DFT results

Q: What does r²SCAN+rVV10 give for WBr2F (space group #12)?
A: The ρ is 6.60 g/cm³, the decomposition energy ΔEd (compound minus competing phases) is 114 meV per atom and the atomization energy per atom is 4.18 eV per atom.

Q: What does r²SCAN give for YRu3B2 (space group #191)?
A: The heat of formation is -0.51 eV per atom.

Q: What does r²SCAN+U+rVV10 give for Fe3VO6 (space group Cm)?
A: The heat of formation is -1.86 eV per atom.

Q: What does vdW-DF3-opt2 give for RbNaO (space group #166)?
A: The heat of formation is -1.19 eV per atom.

Task: estimate the DD-r²SCANH result for Li2MgF4 (space group R3m).
Answer: theoretical band-gap energy 13.42 eV

Task: estimate the PBE+U result for KNi2F6 (space group Fm-3m).
Answer: heat of formation -2.28 eV per atom

Task: estimate the r²SCAN result for TmBiO3 (space group #148).
Answer: average volume per atom 17.0 Å³/atom

Task: estimate the r²SCAN+rVV10 result for Ag2HgSe2 (space group #164).
Answer: heat of formation -0.09 eV per atom

Task: estimate the GGA-PBE result for TiFeH6 (space group #148).
Answer: heat of formation 0.08 eV per atom

Q: What does r²SCAN give for Zr2CuAl3 (space group #194)?
A: The maximum on-site magnetic moment is 0.44 μ_B, the μ0M is 0.16 T, the absolute spin polarisation at the Fermi level is 16 % and the FM stabilisation energy against the most favourable competing order is 11 meV per magnetic atom.

Q: What does GGA-PBE give for CuCoS4 (space group #14)?
A: The theoretical band-gap energy is 0.00 eV.

Task: estimate the r²SCAN+D3 result for Mg(OH)2·H2O (space group #4).
Answer: heat of formation -1.56 eV per atom

Q: What does the learned potential PET-MAD, at its own relaxed structure and not DFT's give for BeTi2N3 (space group #160)?
A: The volume V after geometry optimisation with a machine-learned force field is 9.11 Å³/atom, the MLFF-predicted E_form after MLFF relaxation is -1.599 eV per atom and the formation energy with respect to competing phases, with relaxations and energies from the same ML interatomic potential is 49 meV per atom.

Q: What does GGA-PBE give for CdBrCl (space group #160)?
A: The theoretical direct gap Eg^dir is 3.04 eV.

Task: estimate the r²SCAN fit to orders, Monte Carlo result for Sr2Mn2BiAs3 (space group #44) (transition: Néel).
Answer: Néel temperature from energy mapping 273 K

Task: estimate the r²SCAN+rVV10 result for Ge2SeS (space group #11).
Answer: ρ 4.76 g/cm³, decomposition energy ΔEd (compound minus competing phases) 30 meV per atom and atomization energy per atom 3.72 eV per atom

Task: estimate the r²SCAN result for La(CN2)Cl (space group #62).
Answer: theoretical band-gap energy 3.68 eV

Task: estimate the r²SCAN result for SrMnCuGe2 (space group I-4m2).
Answer: ρ 6.00 g/cm³, decomposition energy ΔEd (compound minus competing phases) 12 meV per atom, atomization energy per atom 3.79 eV per atom and density of states at the Fermi energy 0.21 per eV per atom

Task: estimate the GGA-PBEsol result for TlAgPb2F6 (space group P3m1).
Answer: heat of formation -1.86 eV per atom

Q: What does HSE give for Li2MgH4 (space group #74)?
A: The theoretical direct gap Eg^dir is 4.51 eV.

Task: estimate the a test of r²SCAN+U+rVV10's magnetic order (no splitting calculated) result for VBr3 (space group P-1).
Answer: average altermagnetic splitting ⟨ΔE⟩ from HSE06 0.000 eV

Task: estimate the r²SCAN linear response result for LiTl2FeCl6 (space group P4/mbm) (transition: Néel).
Answer: molecular-field Néel point from a linear-response calculation 509 K, paramagnetic Curie temperature θp from linear-response theory -496 K, spin-wave bandwidth (linear response) 58 meV and spin-wave speed c from linear-response exchange parameters 29.9 km s⁻¹

Q: What does r²SCAN+rVV10 give for ZrTi2Cl6 (space group #162)?
A: The ρ is 3.54 g/cm³ and the atomization energy per atom is 4.50 eV per atom.

Q: What does HSE give for Cs4PdHgSb2 (space group #12)?
A: The theoretical direct gap Eg^dir is 1.55 eV.

Q: What does r²SCAN+D4 give for TaNbTe4 (space group #164)?
A: The ρ is 7.85 g/cm³ and the decomposition energy ΔEd (compound minus competing phases) is 34 meV per atom.

Measurements on CoPS (pyrite-type derivative, tetragonal) find a band gap of 0.4 eV (298 K).
Q: What does HSE give for CoPS (space group #31)?
A: The theoretical band-gap energy is 1.17 eV.

Q: What does r²SCAN+U give for Rb2KFeF5 (space group #113)?
A: The magnetic moment per atom is 0.00 μB/atom.

Q: What does r²SCAN linear response give for cubic perovskite SrTcO3?
A: The spin-wave bandwidth (linear response) is 256 meV, the paramagnetic Curie temperature θp from linear-response theory is -1098 K and the spin-wave speed c from linear-response exchange parameters is 89.2 km s⁻¹.

Task: estimate the r²SCAN result for MnRuF5 (space group C2/c).
Answer: average volume per atom 13.6 Å³/atom

When MoN (P63mc) is measured, the shear modulus is 190 GPa (ultrasonic sound velocities).
Task: estimate the GGA-PBE result for delta-MoN (space group #186).
Answer: rigidity modulus 211 GPa and E-modulus 522 GPa

Q: What does r²SCAN give for WMnB (space group #83)?
A: The heat of formation is -0.23 eV per atom.

Task: estimate the r²SCAN result for YMgCu4 (space group #216).
Answer: rigidity modulus 49 GPa and E-modulus 127 GPa